First-principles data

Calculations on CuMnO5P [C2/c, #15] with DFT-r2SCAN (remark: the magnetic order is undecided) yield a largest atomic magnetic moment of 3.30 μB, a μ_0M_s of 0.40 T and a ferromagnetic stabilization energy relative to the lowest competing magnetic order of -29 meV per magnetic atom.
With DFT-r2SCAN, we obtain for Mn2Ba2Sb2O [P6_3/mmc, #194] a current spin polarization P (maximized over direction) of 0.0 %, a max. AM spin splitting of 0.00 eV, an average altermagnetic spin splitting of 0.000 eV and an E(lowest non-altermagnetic order) − E(lowest altermagnetic order) of -40.5 meV per magnetic atom.
Calculations on Bi2LaBa3 [P4/mmm, #123] with DFT-PBE yield a ρ of 6.26 g/cc, a decomposition energy (negative if stable) of 39 meV per atom, an atomisation energy per atom of 3.27 eV/atom and a DOS at EF of 0.91 per eV per atom.
With DFT-r2SCAN, we obtain for LaPtH5 [P21] a magnetization M of 0.00 μB per atom.
Calculations on Co2KO3 [P2_1, #4] with r²SCAN+U+rVV10 yield an E_f of -1.33 eV/atom.
Calculations on ReWB4 [P-6m2, #187] with DFT-r2SCAN yield a shear modulus of 270 GPa and a Young's modulus of 640 GPa.
With DFT-r2SCAN, we obtain for Al4Cr2Sc [I4/mmm, #139] an E_f of -0.29 eV/atom.
With DFT-r2SCAN, we obtain for BeB2O4 [Cc, #9] (no spin) an E_f of -2.68 eV/atom.
With DFT-r2SCAN, we obtain for spinel Ni2MgO4 a V/N of 9.9 Å^3/atom.
In the lab, SrSi2 (I41/amd) shows a formation enthalpy of -120.9 kJ/mol, or -0.4177 eV/atom (298 K, Knudsen effusion mass spectrometry and weight loss). Calculations on SrSi2 [R-3m, #166] with DFT-r2SCAN yield an E_f of -0.37 eV/atom.
Calculations on Ir2OsFeMn6 [I4_1md, #109] with DFT-r2SCAN yield a magnetization M of 0.00 μB per atom.
Calculations on GaRh2NaAs [I4mm, #107] with r²SCAN+rVV10 yield a magnetization M of 0.00 μB per atom.
Calculations on OsPb2CaO6 [P2_1/c, #14] with DFT-r2SCAN yield a ρ of 8.85 g/cc, a decomposition energy (negative if stable) of -13 meV per atom, an atomisation energy per atom of 4.95 eV/atom and a DOS at EF of 0.21 per eV per atom.
Calculations on Cs4Cu3F8 [Immm] with DFT-PBE yield a theoretical minimum direct band gap of 0.65 eV.
Calculations on K2CoO3 [Cmce] with r²SCAN+U yield an E_f of -1.43 eV/atom.
With DFT-r2SCAN, we obtain for AlTi4As [I422, #97] an E_f of -0.58 eV/atom.
With r²SCAN+rVV10, we obtain for Cu4TlBr5 [I-4, #82] a V/N of 25.3 Å^3/atom.
When Li2Te (Fm-3m) is measured, the formation enthalpy is -85 kcal/mol (298 K). With r²SCAN+rVV10, we obtain for antifluorite Li2Te an E_f of -1.18 eV/atom.
With r²SCAN+rVV10, we obtain for In7Si8O16Se7 [P-6, #174] a shear modulus of 13 GPa and a Young's modulus of 32 GPa.
With DFT-r2SCAN, we obtain for Sc2MgO4 [Fd-3m, #227] a ρ of 3.54 g/cc, a decomposition energy (negative if stable) of 45 meV per atom and an atomisation energy per atom of 6.58 eV/atom.
Calculations on CuSr2O3 [Immm, #71] with r²SCAN linear response yield a width of the magnon spectrum calculated by linear response of 502 meV, a linear-response Curie–Weiss temperature ΘCW of -323 K and a magnon velocity from linear response of 286.2 km s⁻¹.
Calculations on Ca2Pd4Zn13 [R3m] with DFT-r2SCAN yield an E_f of -0.43 eV/atom.
With r²SCAN+rVV10, we obtain for Ru2Cs3I9 [R3m, #160] a V/N of 39.1 Å^3/atom.
With DFT-PBE, we obtain for Li2N3Cl [Ibam, #72] an E_f of -0.69 eV/atom.